DFT results

Task: estimate the PET-OMat-S (machine-learned potential) result for Cu1 O2 Pd1 (space group R-3m, no. 166).
Answer: cell volume per atom 11.4 Å^3/atom

Q: What does DFT-r2SCAN give for Ru3CdAl4 (space group Pmmm)?
A: The cell volume per atom is 14.1 Å^3/atom.

Task: estimate the DFT-r2SCAN result for Ag3TlTiS4 (space group P-43m).
Answer: cell volume per atom 26.0 Å^3/atom

Task: estimate the DFT-r2SCAN result for Al4 As3 In3 P4 (space group R3m, no. 160).
Answer: cell volume per atom 23.7 Å^3/atom

Task: estimate the DFT (LDA) result for Ag1 Al1 Li1 Sc1 (space group F-43m, no. 216).
Answer: cell volume per atom 15.9 Å^3/atom

Measurements on unstrained Sn (I41/amd) find a volume of 27.06 Å³/atom (298 K, diffraction).
Q: What does optB88-vdW give for beta-Sn (space group I41/amd) (+1% uniaxial strain along [100])?
A: The cell volume per atom is 30.3 Å^3/atom.

In experiments on Cu1 Pd1 (Pm-3m), the volume is 13.34 Å³/atom (diffraction).
Task: estimate the AM05 result for Cu1 Pd1 (space group P-6m2, no. 187).
Answer: cell volume per atom 13.1 Å^3/atom

Task: estimate the DFT (LDA) result for Cd1 Pb2 Sn2 Te5 (space group P3m1, no. 156).
Answer: cell volume per atom 32.2 Å^3/atom

Task: estimate the DFT-PBEsol result for Ga1 N6 Sc2 Y3 (space group Cmmm, no. 65).
Answer: cell volume per atom 12.7 Å^3/atom

Task: estimate the MACE-MPA-0 (machine-learned potential) result for H6 Mg1 Na1 Rh1 (space group F-43m, no. 216).
Answer: cell volume per atom 8.9 Å^3/atom

Q: What does AM05 give for Cu1 Mo1 Nb1 Ti1 (space group F-43m, no. 216)?
A: The cell volume per atom is 15.1 Å^3/atom.

Q: What does DFT (LDA) give for Al3 Pd2 Sc3 Si1 (space group P-62m, no. 189)?
A: The cell volume per atom is 16.8 Å^3/atom.

Task: estimate the PBEsol+D3(BJ) result for ordered In0.5Al0.5N (space group R-3m, no. 166) (at 12 GPa).
Answer: cell volume per atom 9.7 Å^3/atom

Task: estimate the DFT-PBEsol result for ordered Cs0.5Na0.5MgSb0.25As0.75 (space group I4mm, no. 107) (biaxially strained by -1.2% in the (001) plane).
Answer: cell volume per atom 29.4 Å^3/atom

Q: What does Stillinger-Weber (force field) give for ordered Cd0.75Hg0.25S0.25Te0.75 (space group R3m, no. 160)?
A: The cell volume per atom is 31.4 Å^3/atom.

Q: What does DFT-r2SCAN give for Mo1 Pt1 (space group P4/mmm, no. 123)?
A: The cell volume per atom is 15.2 Å^3/atom.

Measurements on Mg1 P4 (P21/c) find a volume of 19.46 Å³/atom (diffraction).
Task: estimate the DFT-r2SCAN result for Mg1 P4 (space group P21/c, no. 14).
Answer: cell volume per atom 19.7 Å^3/atom

Q: What does r2SCAN+rVV10 give for Y5 Zn1 (space group P4/mmm, no. 123)?
A: The cell volume per atom is 29.5 Å^3/atom.

Q: What does r2SCAN+SOC give for AgTaWMo (space group Cmm2)?
A: The cell volume per atom is 16.6 Å^3/atom.

Q: What does PET-OMAD-S (machine-learned potential) give for LiNbO3-type ZnGeO3 (uniaxially strained by +1% along [11-20])?
A: The cell volume per atom is 9.6 Å^3/atom.

Q: What does r2SCAN+D3(BJ) give for C1 S2 (space group R-3c, no. 167) (at 2 GPa)?
A: The cell volume per atom is 21.9 Å^3/atom.

Q: What does vdW-DF3-opt2 give for Ge1 O4 Sr2 (space group Ama2, no. 40)?
A: The cell volume per atom is 15.5 Å^3/atom.

Q: What does optB88-vdW give for Sc2As (space group P-62m)?
A: The cell volume per atom is 19.9 Å^3/atom.

Q: What does PET-OMAD-S (machine-learned potential) give for Ta4 V1 (space group R-3m, no. 166)?
A: The cell volume per atom is 16.8 Å^3/atom.